Within MACE-MPA-0 (machine-learned potential), Al2 Ni1 Sr1 [R$\bar{3}$m, #166] is found to have a volume of 22.5 A^3/atom.

Within r²SCAN, C3 Si5 Sn2 [Cm, #8] is found to have a volume of 16.1 A^3/atom.

Within SevenNet-l3i5 (machine-learned potential), Co1 Hf4 Ir4 Ni3 Zr4 [P$\bar{4}$3m, #215] is found to have a volume of 17.2 A^3/atom.

Hf2 Mo3 Si3 V1 [Amm2, #38] was studied in MACE-MPA-0 (machine-learned potential), where its volume equals 15.6 A^3/atom.

Within MACE-MPA-0 (machine-learned potential), H6 Li1 Na1 O12 Si4 [Cc, #9] is found to have a volume of 11.0 A^3/atom.

Co5 Fe1 Zr6 [Cmmm, #65] was studied in r²SCAN+rVV10, where its volume equals 16.3 A^3/atom.

TaTi5WCo5 [Imm2] was studied in MACE-MPA-0 (machine-learned potential), where its volume equals 13.9 A^3/atom.

rock-salt strontium sulphide [Fm$\bar{3}$m, #225] was studied in MACE-MPA-0 (machine-learned potential), where its volume equals 27.8 A^3/atom. Experiment gives SrS (Fm-3m) a volume of 27.26 Å³/atom (diffraction).

Ge3 U1 [Pm$\bar{3}$m, #221] was studied in PET-MAD-S 1.6 (machine-learned potential), where its volume equals 18.2 A^3/atom. In the lab, it shows a volume of 18.60 Å³/atom (diffraction).

Within MACE-MPA-0 (machine-learned potential), Au2 Ho1 In1 [Fm$\bar{3}$m, #225] is found to have a volume of 21.3 A^3/atom. In the lab, it shows a volume of 20.27 Å³/atom (diffraction).

Within r²SCAN, Ba1 Mg1 O2 [Pnma, #62] is found to have a volume of 15.7 A^3/atom.

Within PET-OMat-S (machine-learned potential), Fe1 Si1 Y1 [P4/nmm, #129] is found to have a volume of 17.7 A^3/atom.

In2Al2Ga2Te5Se [Cm] was studied in HSE06+D3, where its volume equals 32.0 A^3/atom.

Within SevenNet-0 (machine-learned potential), Ag1 Al4 Au3 La2 [P$\bar{4}$m2, #115] is found to have a volume of 21.1 A^3/atom.

Within r²SCAN, Mn5CuGe2 [Amm2] is found to have a volume of 13.2 A^3/atom.

Within r²SCAN, LaScCu4 [P6/mmm] is found to have a volume of 18.0 A^3/atom.

Au3 Lu1 Pd1 [Cm, #8] was studied in PET-OMat-S (machine-learned potential), where its volume equals 18.4 A^3/atom.

CaLa2Pd [Pnma] was studied in r²SCAN, where its volume equals 32.2 A^3/atom.

Within HSE12s, Hg1 Ir1 La2 Rh2 [C2/m, #12] is found to have a volume of 20.0 A^3/atom.

Co5 Cr1 [P1, #1] was studied in PET-OMat-S (machine-learned potential), where its volume equals 10.8 A^3/atom.

Within MACE-MPA-0 (machine-learned potential), Hf2MnCo3 [R-3m] is found to have a volume of 13.9 A^3/atom.

Within r²SCAN, cesium hexafluoroosmate(V) [R$\bar{3}$m, #166] is found to have a volume of 18.4 A^3/atom.

Within PBEsol, Al3 In1 O6 [Cm, #8] is found to have a volume of 10.6 A^3/atom.

Within HSE06, Au1 Cs1 S1 Se2 [C2/c, #15] is found to have a volume of 34.2 A^3/atom.